First-principles data

BaAgBi (P63/mmc) / WC / volume: 32.1 Å³/atom; vs experimental value: volume 32.17 Å³/atom (293 K, diffraction)
TlPbI3 (Pm-3m) / PBE / density: 5.149 g/cm³ / mean distance to the nearest neighbour: 3.436 Å / lattice constant a: 6.346 Å / mean distance from the Tl site to its 12 nearest neighbours: 4.487 Å; vs experimental value: TlPbI3 (perovskite-like): density 6.6 g/cm³
HgCdSe2 (P3m1), +3% [1-100]/[0001] shear strain / Stillinger-Weber (force field) (remark: without LO-TO splitting) / top optical phonon: 249 cm-1
Ga2AlAs3 (Imm2), (001) in-plane biaxial strain of +1.5% / HSE06@PBE / calculated smallest direct gap: 1.449 eV
Mg5Hg2O7 (R-3m) / MACE-MPA-0 (machine-learned potential) (remark: without LO-TO splitting) / top optical phonon: 551 cm-1
SnPbGe2 (P-4m2), (110) in-plane biaxial strain of -1.5% / PBEsol / strain normal to the (110) plane: 1.491 %
CrSiTe3 (R-3) / rev-vdW-DF2 / mean electron mass: 1.02 m_e
In3Ga3PAs5 (Pmm2) / r2SCAN / lattice constant a: 4.135 Å / lattice constant b: 12.38 Å / lattice constant c: 5.876 Å / density: 5.296 g/cm³ / mean distance to the nearest neighbour: 2.488 Å / shortest distance from Ga to its first shell of neighbours: 2.398 Å
In2SeS, two-dimensional crystal, in-plane uniaxial ε = +1%, ⊥ shortest lattice translation / LDA (remark: doubtful) / hole mass (harmonic mean over directions): 3.096 m_e
TiPt2CoSi4 (Pm) / PBE / volume: 14.7 Å³/atom
TiSiC2 (R3m), [0001] axis strained uniaxially by -2% / PET-OMat-S (machine-learned potential) (remark: without LO-TO splitting) / top optical phonon: 750 cm-1
Pb2ZrTiSe6 (Cm) / GW (G₀W₀@PBE) / calculated smallest direct gap: 1.355 eV